crystal  symmetry  case  functional  result  expt.
TiTaV2Ge2  P4mm  Zr substituting for Ta, 1 in 4  r²SCAN  lattice parameter along the a axis 3.588 Å; cell length c 7.109 Å; mean dopant–neighbour distance over the 5 closest atoms 2.678 Å; lattice volume change on a per-atom basis 1.395 %  -
cubic beryllium zinc selenide (BeZn₃Se₄)  P-43m  tellurium-on-selenium substitution (Te_Se), 1 out of 16  r²SCAN  lattice parameter along the a axis 5.569 Å; mean dopant–neighbour distance over the 4 closest atoms 2.547 Å; lattice volume change on a per-atom basis 1.595 %  -
MoPt4  I4/mmm  Ag substituting for Pt (next to 12 Pt), 5% Ag  r²SCAN  lattice parameter along the a axis 2.756 Å; cell length c 20.15 Å; mean dopant–neighbour distance over the 12 closest atoms 2.829 Å; lattice volume change on a per-atom basis 0.419 %  -
zircon-type LuVO4  I41/amd  Cu substituting for V, 1 in 6  PBEsol  lattice parameter along the a axis 6.982 Å; cell length c 6.221 Å; mean dopant–neighbour distance over the 4 closest atoms 1.767 Å; lattice volume change on a per-atom basis 0.041 %  -
Co2FeAl  Fm-3m  In substituting for Fe, 1 in 8  r²SCAN  lattice parameter along the a axis 5.697 Å; mean dopant–neighbour distance over the 8 closest atoms 2.550 Å; lattice volume change on a per-atom basis 2.027 %  -
orthorhombic ScPtAl intermetallic  Pnma  -  r²SCAN  lattice parameter along the a axis 6.454 Å; b-axis length 4.306 Å; cell length c 7.538 Å; crystallographic density Dx 8.466 g/cm^3; average nearest-neighbor distance 2.598 Å; shortest nearest-neighbor distance 2.538 Å  a = 6.432 Å (Guinier powder X-ray diffraction, on the paper's own axes)
monoclinic SnCdAg₂SSe₃  Cm  iodine-on-selenium substitution (I_Se) (site 2 of 2), 1 out of 12  r²SCAN  lattice parameter along the a axis 8.360 Å; b-axis length 8.548 Å; cell length c 7.460 Å; mean dopant–neighbour distance over the 4 closest atoms 2.997 Å; lattice volume change on a per-atom basis 2.170 %  -
tetragonal CdCuAgGeSe₄  I-4  thallium-on-cadmium substitution (Tl_Cd), 1 out of 4  r²SCAN  lattice parameter along the a axis 5.972 Å; cell length c 11.23 Å; mean dopant–neighbour distance over the 4 closest atoms 2.864 Å; lattice volume change on a per-atom basis 1.420 %  -
Ga3AlN2Sb2  P1  -  r²SCAN  lattice parameter along the a axis 3.280 Å; b-axis length 7.385 Å; cell length c 12.89 Å  -
orthorhombic AlYGeO₅  Pbam  -  r²SCAN  lattice parameter along the a axis 7.242 Å; b-axis length 8.335 Å; cell length c 5.611 Å  -
Hf12In3Ga  P4/mmm  Nb substituting for Hf (site 1 of 5), 1 in 24  r²SCAN  lattice parameter along the a axis 4.385 Å; cell length c 17.42 Å; mean dopant–neighbour distance over the 12 closest atoms 3.079 Å; lattice volume change on a per-atom basis -0.574 %  -
orthorhombic Ta₃Pd intermetallic  Cmmm  -  r²SCAN  lattice parameter along the a axis 3.470 Å; b-axis length 4.444 Å; cell length c 8.866 Å; crystallographic density Dx 15.77 g/cm^3; average nearest-neighbor distance 2.767 Å; shortest nearest-neighbor distance 2.749 Å  -
Sc2RuBi  P4/mmm  -  r²SCAN  lattice parameter along the a axis 3.267 Å; cell length c 7.921 Å  -
Hf₄S₇Se  -  two-dimensional (2D) nanosheet  PBEsol  lattice parameter along the a axis 3.612 Å; b-axis length 12.50 Å; thickness excluding van der Waals radii 3.107 Å  -
monoclinic silver manganese chromium sulfide (Ag₂MnCr₂S₆)  C2/m  -  r²SCAN  lattice parameter along the a axis 6.039 Å; b-axis length 10.42 Å; cell length c 7.251 Å; crystallographic density Dx 4.173 g/cm^3; average nearest-neighbor distance 2.362 Å; β (conventional cell) 98.45 deg  -
orthorhombic perovskite ZnGeO₃  -  lead-on-zinc substitution (Pb_Zn), 1 out of 8  HSE06  lattice parameter along the a axis 5.145 Å; b-axis length 7.359 Å; cell length c 5.058 Å; mean dopant–neighbour distance over the 4 closest atoms 2.361 Å; lattice volume change on a per-atom basis 3.568 %  -